Within r²SCAN, Cu2ZnSiTe4 (space group I-4) (temperature: 300) is found to have a maximum over directions of the r2SCAN lattice thermal conductivity (LTC) at 300 K of 7.89 W/m-K, a directionally averaged lattice thermal conductivity κ_l at 300 K for a monoisotopic composition (Peierls–Boltzmann equation, r2SCAN) of 8.04 W/m-K, a fractional four-phonon contribution to the inverse lifetime of heat-carrying phonons at 300 K from Boltzmann transport theory at the r2SCAN level of 13.8 %, a thermal-conductivity-weighted median phonon mean free path at 300 K from r2SCAN BTE calculations of 131.0 nm, an a-axis lattice thermal conductivity at 300 K (r2SCAN, phonon BTE) of 7.89 W/m-K and a r2SCAN lattice thermal conductivity κ_L in the b direction at 300 K from the phonon Boltzmann equation of 7.89 W/m-K.
Within r²SCAN, the Er-Fe-Ir compound ErFeIr (space group Imma) is found to have a D_calc of 13.62 g cm⁻³, an E_hull (compound itself excluded from the hull) of 9 meV/atom and a total density of states (TDOS) at E_F of 0.52 per eV per atom.
Within r2SCAN+rVV10, SiAsS (space group P-1) is found to have an a-axis lattice thermal conductivity at 300 K (r2SCAN, phonon BTE) of 7.30 W/m-K, a r2SCAN lattice thermal conductivity κ_L in the b direction at 300 K from the phonon Boltzmann equation of 19.38 W/m-K, a c-axis phonon thermal conductivity κ_ph at T = 300 K (Boltzmann transport equation, r²SCAN meta-GGA) of 4.46 W/m-K, a thermal-conductivity-weighted median phonon mean free path at 300 K from r2SCAN BTE calculations of 59.7 nm, a directionally averaged lattice thermal conductivity κ_l at 300 K for a monoisotopic composition (Peierls–Boltzmann equation, r2SCAN) of 9.45 W/m-K and a fractional four-phonon contribution to the inverse lifetime of heat-carrying phonons at 300 K from Boltzmann transport theory at the r2SCAN level of 10.9 %.
Sc4Se3S (space group R-3m) was studied in r²SCAN, where its r2SCAN full-QHA average linear CTE at 300 K equals 13.9 ×10⁻⁶ K⁻¹, its absolute ratio of negative- to positive-Grüneisen mode contributions to thermal expansion at 300 K, calculated with r²SCAN equals 0.00 % and its absolute difference between the r2SCAN mean linear thermal expansion coefficient at 300 K and 21 × 10⁻⁶/K equals 8.0 ×10⁻⁶ K⁻¹.
Within Boltzmann equation in r2SCAN, La2SnSe (lanthanum tin selenide) (space group I4_1/amd) (remark: without scattering by electrons; metallic, and in good metals electrons carry most of the heat; the lattice part leaves out scattering by electrons, so may be too high) is found to have a r2SCAN Boltzmann-transport lattice thermal conductivity anisotropy (highest/lowest direction) at 300 K of 1.29, a worst-direction phonon thermal conductivity k_ph at 300 K (Boltzmann transport, r2SCAN) of 8.33 W/m-K and an average κ_L (r2SCAN, 300 K) of 9.93 W/m-K.
Cu2NiSiO5 (space group C2/m) was studied in Boltzmann equation in r2SCAN+U (remark: without scattering by spins), where its lattice thermal conductivity anisotropy κ_max/κ_min at 300 K (r2SCAN+U, BTE) equals 2.50, its lattice thermal conductivity along the least conductive direction at 300 K (BTE, r2SCAN+U) equals 4.40 W/m-K and its average κ_lat (r2SCAN+U, 300 K) equals 7.07 W/m-K.
Sr2Cu2ZrS5 (strontium copper zirconium sulfide) (space group C2/m) was studied in HSE, where its calculated min. direct gap equals 1.10 eV and its calculated band gap with SOC equals 0.86 eV.
the Ba-Ca-Mg compound Ba4CaMg3 (space group Pmmm) was studied in linear response in r2SCAN, where its electron-phonon interaction constant λ equals 0.41.
Y4Zr3O12 (yttrium zirconium oxide) (space group P-1) was studied in HSE, where its largest principal value of the lattice thermal conductivity tensor at 300 K (HSE06, phonon BTE) equals 7.16 W/m-K.
the Li-Sc-Pd compound Li4ScPd3 (space group Immm) was studied in r²SCAN, where its twice the first moment of the Eliashberg function α²F(ω) in r2SCAN equals 134 meV² and its Allen–Dynes logarithmic average frequency equals 11.7 meV.
Within r2SCANh, Hg2Nb2O7 pyrochlore is found to have a calculated min. direct gap of 2.41 eV, a D_calc of 8.14 g cm⁻³ and an E_hull (compound itself excluded from the hull) of -11 meV/atom.
Within r²SCAN, CuBe2GaTe4 (space group I-42m) is found to have a ΔH_f of -0.39 eV/atom.
RaAg2MnV2O8 (space group P-3) was studied in r2SCAN+U, where its cell volume per atom equals 14.2 Å³/atom.
Within r²SCAN, La4Ga6O15 (lanthanum gallium oxide) (space group Ima2) is found to have a D_calc of 5.94 g cm⁻³, an E_hull (compound itself excluded from the hull) of 12 meV/atom and an E_coh of 5.79 eV/atom.
Within r²SCAN, a (103)-oriented surface of CaBi2Ta2O9 (calcium bismuth tantalum oxide) (space group I4/mmm) (remark: perhaps lowered by a distortion) is found to have a surface energy σ of 1.04 J m⁻².
Within G0W0 from r2SCAN, before the exciton, KSi3As3 (space group Pbam) is found to have a one-shot GW bandgap before subtracting the exciton binding energy of 2.39 eV.
Sc4S3 (scandium sulfide) (space group R-3m) (spin-orbit: if heavy) was studied in r²SCAN, where its α²F-weighted log-average phonon energy from r2SCAN, including any correction for SOC equals 19.2 meV, its clean-limit λ_L (r2SCAN, SOC-corrected where applicable) equals 93 nm, its clean-limit coherence length (r2SCAN, with any SOC correction) equals 2009 nm, its r2SCAN λ⟨ω²⟩ with spin-orbit correction where applied equals 196 meV² and its thermodynamic critical field H_c at 0 K equals 1 mT.
Within r2SCAN, from the optical spectrum, Hf2ZrCo2Si3 (hafnium zirconium cobalt silicide) (space group Cmcm) is found to have a free-carrier plasma energy of 2.78 eV.
Within r²SCAN, MnIrCl6 (manganese iridium chloride) (space group Fm-3m) is found to have a D_calc of 3.45 g cm⁻³, an E_hull (compound itself excluded from the hull) of 274 meV/atom, an E_coh of 3.03 eV/atom and a total density of states (TDOS) at E_F of 0.54 per eV per atom.
Within r²SCAN, Ba3Sc4O9 (space group R-3c) is found to have a D_calc of 5.30 g cm⁻³ and an E_coh of 6.51 eV/atom.
Within HSE, Li4P2O7 (space group P-1) is found to have a total (electronic + ionic) dielectric constant of 5.3.
Within r²SCAN, a (11-20)-oriented surface of Y-Rh compound YRh5 (space group P6/mmm) is found to have a surface energy σ of 2.01 J m⁻².
Within AMSET without the carriers' screening of phonons (r2SCAN's bands fitted to HSE06's, with spin-orbit coupling), InAlO3 (indium aluminum oxide) (space group P6_3/mmc) is found to have an electron mobility at 900 K (AMSET) of 19 cm² V⁻¹ s⁻¹, a peak n-type thermoelectric power factor S²σ at 900 K from AMSET of 2.8 μW/(cm K²), a Seebeck coefficient calculated with AMSET at 900 K and an electron concentration of 10¹⁹ cm⁻³ of -262 uV/K, a maximum figure of merit zT under electron doping at 900 K using an assumed lattice thermal conductivity of 0.20, a μ_e (AMSET, 900 K, second-best axis) of 19 cm² V⁻¹ s⁻¹ and a 1/τ_POP (electrons, pure crystal, 900 K) of 292.5 per ps.
Within Meep, on r2SCAN+U with the gap of HSE06, LiV2O5 (lithium vanadium oxide) (space group Pmn2_1) is found to have a WGP extinction ratio at 365 nm of 0.4 dB and a transmittance of the wire-grid polariser at a wavelength of 365 nm of 95 %.
LuVO3 (lutetium vanadium oxide) (space group Pnma) was studied in r2SCAN+U, where its calculated E_g equals 1.03 eV.
Within a learned potential, quasi-harmonic to first order, on a structure that the potential relaxed and DFT didn't, GaHf3N2 (gallium hafnium nitride) (space group P6_3/mmc) is found to have a direction-averaged linear CTE at 300 K (MLIP) of 6.6 ×10⁻⁶ K⁻¹, a mean linear thermal expansion coefficient from 300 to 1000 K predicted by a machine-learning potential of 7.4 ×10⁻⁶ K⁻¹, a thermodynamic Grüneisen parameter at 300 K computed with a machine-learned interatomic potential of 1.57, a MLIP-predicted isochoric thermal pressure coefficient at 300 K of 3.87 MPa/K, an axial thermal expansivity along a at T = 300 K using a machine-learned force field of 7.5 ×10⁻⁶ K⁻¹ and a b-axis CTE at 300 K (ML potential) of 7.5 ×10⁻⁶ K⁻¹.
Ti3PN (space group Cmcm) was studied in r²SCAN, where its cell volume per atom equals 12.6 Å³/atom.
Cu5As (space group Cmmm) was studied in r²SCAN, where its net spin moment equals 0.00 μB per atom.
Within r2SCAN, from the optical spectrum, orthorhombic CaFeO3 is found to have a free-carrier plasma energy of 3.48 eV.
CdIn2GeSb4 (space group I-42m) was studied in r2SCAN+rVV10, where its thermal-conductivity-weighted median phonon mean free path at 300 K from r2SCAN BTE calculations equals 225.0 nm and its fractional four-phonon contribution to the inverse lifetime of heat-carrying phonons at 300 K from Boltzmann transport theory at the r2SCAN level equals 20.0 %.
CaGeTe2 (space group Pm) was studied in strained cells' levels (r2SCAN, without spin-orbit coupling), where its conduction-band deformation potential equals 2.5 eV.
Cu2GaAlTe4 (copper gallium aluminum telluride) (space group I-4) was studied in HSEsol, where its calculated E_g equals 1.61 eV. As measured, Cu2GaAlTe4 (alloy, I-42d) has a band gap of 1.42 eV (nanostructure).